Compound, Space group, System, Theory, Result, lab value
KNbO3, Amm2, "Ca substituting for K, 1 in 6", r²SCAN, "a-axis length 3.991 Å; b-axis lattice constant 5.648 Å; unit cell dimension c 5.656 Å; doped-site bond distance d_avg, averaged over the 12 nearest neighbours 2.769 Å; volumetric strain based on volume per atom -2.029 %", -
germania, Ima2, "Ge-site Sn, Sn doping level: 8.33%", HSE, "a-axis length 10.92 Å; b-axis lattice constant 8.559 Å; unit cell dimension c 5.211 Å; doped-site bond distance d_avg, averaged over the 4 nearest neighbours 1.925 Å; volumetric strain based on volume per atom 2.644 %", -
KCu2NbSe4, Pm, "Te substituting for Se (next to 1 Cu and 1 Nb), 1 in 16", HSE, "a-axis length 5.750 Å; b-axis lattice constant 7.823 Å; unit cell dimension c 10.18 Å; doped-site bond distance d_avg, averaged over the 2 nearest neighbours 2.612 Å; volumetric strain based on volume per atom 1.400 %", -
NbWTi2O8, Cmm2, -, r²SCAN, a-axis length 6.667 Å; b-axis lattice constant 6.735 Å; unit cell dimension c 5.884 Å, -
K2UO4, Cmmm, "Nb substituting for U, 12.5% Nb", GGA-PBEsol, "a-axis length 7.889 Å; b-axis lattice constant 10.61 Å; unit cell dimension c 3.471 Å; doped-site bond distance d_avg, averaged over the 6 nearest neighbours 2.023 Å; volumetric strain based on volume per atom -1.041 %", -
Y3Co2Sn3, P-1, -, r²SCAN, a-axis length 4.351 Å; b-axis lattice constant 5.043 Å; unit cell dimension c 8.523 Å, -
CaMgTaN3, P21/m, -, HSE, a-axis length 5.868 Å; b-axis lattice constant 3.127 Å; unit cell dimension c 7.790 Å; ρ 6.679 g/cm^3; mean nearest-neighbour (NN) spacing 2.104 Å; conventional unit-cell parameter β 91.81 degrees, -
CdHgSeTe, P1, "Hg-site Zn (site 2 of 3), substitution level 1/9", r²SCAN, "a-axis length 4.495 Å; b-axis lattice constant 8.981 Å; unit cell dimension c 9.974 Å; doped-site bond distance d_avg, averaged over the 4 nearest neighbours 2.541 Å; volumetric strain based on volume per atom -1.342 %", -
Ba8RhAu4, R-3m, -, r²SCAN, a-axis length 9.330 Å; unit cell dimension c 22.61 Å, -
TaCrGaC, P-6m2, -, r²SCAN, a-axis length 3.024 Å; unit cell dimension c 13.12 Å, -
Ta3NbW4, Pmmm, "Ta-site Sc (site 1 of 2), Sc doping level: 8.33%", r²SCAN, "a-axis length 3.228 Å; b-axis lattice constant 4.573 Å; unit cell dimension c 9.142 Å; doped-site bond distance d_avg, averaged over the 8 nearest neighbours 2.838 Å; volumetric strain based on volume per atom 0.431 %", -
Cu4MnSe4, I-42m, -, r²SCAN, a-axis length 5.571 Å; unit cell dimension c 11.26 Å; ρ 5.940 g/cm^3; mean nearest-neighbour (NN) spacing 2.417 Å; mean Se–neighbor distance (5 nearest neighbors) 2.431 Å, -
HfZr3STe7, P3m1, -, r²SCAN+D3(BJ), a-axis length 3.938 Å; unit cell dimension c 26.62 Å, -
CaAu2In, P63/mmc, -, r²SCAN, a-axis length 4.733 Å; unit cell dimension c 9.149 Å; ρ 10.27 g/cm^3; mean nearest-neighbour (NN) spacing 2.916 Å; minimum distance between any two atoms 2.856 Å, -
cadmium stannate, Pbam, -, r²SCAN, a-axis length 5.587 Å; b-axis lattice constant 9.934 Å; unit cell dimension c 3.200 Å, "a = 5.546, b = 9.888, c = 3.193 Å (diffraction, on the paper's own axes)"
GaAlP2, C2/m, "Ge substituting for P (next to 2 Al, 1 Ga and 1 P), 1 in 16", r²SCAN, "a-axis length 13.17 Å; b-axis lattice constant 3.858 Å; unit cell dimension c 6.678 Å; doped-site bond distance d_avg, averaged over the 4 nearest neighbours 2.412 Å; volumetric strain based on volume per atom 0.844 %", -
fct CoPt, -, "Pt-site Mn, Mn doping level: 25%", r²SCAN, "a-axis length 2.701 Å; unit cell dimension c 3.657 Å; doped-site bond distance d_avg, averaged over the 12 nearest neighbours 2.663 Å; volumetric strain based on volume per atom 0.053 %", -
indium germanate, Fd-3m, "In-site Y, substitution level 1/8", r²SCAN, "a-axis length 9.763 Å; doped-site bond distance d_avg, averaged over the 2 nearest neighbours 2.224 Å; volumetric strain based on volume per atom 0.762 %", -
FrPbCO3F, P-6m2, -, HSE, a-axis length 5.472 Å; unit cell dimension c 5.073 Å; ρ 6.429 g/cm^3; mean nearest-neighbour (NN) spacing 1.908 Å; minimum distance between any two atoms 1.282 Å, -
TlSe-type KInS2, -, "In-site Cd, substitution level 1/8", r²SCAN, "a-axis length 7.773 Å; unit cell dimension c 6.769 Å; doped-site bond distance d_avg, averaged over the 4 nearest neighbours 2.565 Å; volumetric strain based on volume per atom -0.227 %", -
Sn3Si5Ge8, R3m, "Ge-site Sb (site 5 of 8), substitution level 1/24", r²SCAN, "a-axis length 4.097 Å; unit cell dimension c 80.19 Å; doped-site bond distance d_avg, averaged over the 4 nearest neighbours 2.699 Å; volumetric strain based on volume per atom 1.304 %", -
MgCd4SeTe4, Cm, "Te-site Sb (site 4 of 4), Sb doping level: 8.33%", r²SCAN, "a-axis length 15.22 Å; b-axis lattice constant 4.535 Å; unit cell dimension c 11.16 Å; doped-site bond distance d_avg, averaged over the 4 nearest neighbours 2.769 Å; volumetric strain based on volume per atom -0.178 %", -
Ga5AlP5Sb, Pmm2, -, r²SCAN, a-axis length 3.934 Å; b-axis lattice constant 3.941 Å; unit cell dimension c 16.72 Å, -
lead hafnate, R-3, -, GGA-PBEsol, a-axis length 5.511 Å; unit cell dimension c 18.78 Å; ρ 8.746 g/cm^3; mean nearest-neighbour (NN) spacing 2.118 Å; minimum distance between any two atoms 2.076 Å, -
Ga2Se2Te, I41md, "Ga-site Ag, substitution level 1/12", r²SCAN, "a-axis length 7.324 Å; unit cell dimension c 10.92 Å; doped-site bond distance d_avg, averaged over the 4 nearest neighbours 2.659 Å; volumetric strain based on volume per atom 0.365 %", -
Sn3Ge8Si, Pmm2, -, r²SCAN, a-axis length 4.140 Å; b-axis lattice constant 4.163 Å; unit cell dimension c 17.75 Å, -
Sr5InGe2, Fmmm, -, r²SCAN, a-axis length 11.77 Å; b-axis lattice constant 11.77 Å; unit cell dimension c 16.30 Å, -
Rb3MgH5, I4/mcm, "Mg-site Au, substitution level 1/4", r²SCAN, "a-axis length 7.932 Å; unit cell dimension c 12.28 Å; doped-site bond distance d_avg, averaged over the 4 nearest neighbours 1.685 Å; volumetric strain based on volume per atom 1.022 %", -
La4GeAs2, I-42d, -, r²SCAN, a-axis length 9.285 Å; unit cell dimension c 9.271 Å, -
ScAg2Sb, P4/mmm, "Sc-site Ta, substitution level 1/8", r²SCAN, "a-axis length 4.099 Å; unit cell dimension c 4.760 Å; doped-site bond distance d_avg, averaged over the 12 nearest neighbours 3.030 Å; volumetric strain based on volume per atom -1.321 %", -
Pt2Cu3Al2, R3m, -, r²SCAN, a-axis length 2.764 Å; unit cell dimension c 43.36 Å; ρ 11.02 g/cm^3; mean nearest-neighbour (NN) spacing 2.581 Å; minimum distance between any two atoms 2.546 Å, -
Ba2MgO3, C2/c, -, r²SCAN, a-axis length 5.905 Å; b-axis lattice constant 11.41 Å; unit cell dimension c 12.62 Å; conventional unit-cell parameter β 93.00 degrees, -